Simulation summary

| Formula | Space group | System | Theory | Remark | Result | experiment |
|---|---|---|---|---|---|---|
| GeSi4C | P3m1 | - | r²SCAN | doubtful: it includes the strain energy of another functional's geometry | E_f 0.30 eV/atom | - |
| wurtzite BeTe | P63mc | -2.25% biaxial strain in the (0001) plane | HSE06@PBE | doubtful: the step to a band edge, which was taken from another method's bands, may not hold here | theoretical bandgap 2.51 eV | unstrained BeTe (F-43m): band gap 2.8 eV (indirect) |
| ZrCl4 | No. 13 | at p = 6 GPa | MACE-MPA-0+D3(BJ) (machine-learned potential) | - | mean atomic volume 22.8 Å3/atom | ZrCl4 (P2/c) at ambient pressure: volume 27.82 Å³/atom (diffraction) |
| W3Ti | No. 166 | - | EAM (force field) | - | mean atomic volume 16.3 Å3/atom | - |
| MnCl2 | - | 2D form | LDA+U | - | net magnetic moment μ 1.67 μB/atom | - |
| Sb2SeTe2 | - | sheet | PET-OMAD-S (machine-learned potential) | - | frequency of the lowest Γ-point optical mode (negative values denote imaginary frequencies) 43.96 1/cm | - |
| Fe7Si4 | P-6m2 | - | PBE | - | net magnetic moment μ 0.99 μB/atom | - |
| In2GaAl3N6 | No. 157 | - | MACE-MPA-0+D3(BJ) (machine-learned potential) | - | K0 173 GPa | - |
| AlLa | No. 221 | - | PET-OMat-S (machine-learned potential) | without LO-TO splitting | highest Γ-point phonon frequency 184 1/cm | - |
| WMoSi4 | P4/mmm | - | PBE | - | E_f -0.41 eV/atom | - |
| MgZn13 | Fm-3c | - | PBEsol | - | mean atomic volume 15.4 Å3/atom | - |
| Ge2C3 | No. 160 | under biaxial strain of -1% in the (0001) plane | rVV10 | - | mean atomic volume 11.5 Å3/atom | - |
| SnBiSbSe4 | No. 160 | ε = +2% along [0001], all other strain components zero | r²SCAN | - | mean NN distance 2.836 Å; smallest first-neighbour distance of selenium 2.796 Å; first-shell Se bond distance (max.) 3.640 Å | - |
| V2AlC MAX phase | No. 194 | - | PBEsol | - | crystallographic density Dx 5.006 g/cm^3; mean NN distance 2.177 Å; a 2.879 Å; c-axis length 13.02 Å; average nearest-neighbor distance at the 3-coordinate V site 1.997 Å | density 4.81 g/cm³ (polycrystal), a = 2.91, c = 13.14 Å (powder, XRD) |
| GaAl2N3 | No. 164 | - | GW (G0W0 from PBEsol) | - | theoretical bandgap 4.34 eV | GaAl2N3 (alloy, P63mc): band gap 4.87 eV (film, optical transmittance and reflectance) |
| IrCo2Ga3 | P4/mmm | - | PBEsol | - | mean atomic volume 12.3 Å3/atom | - |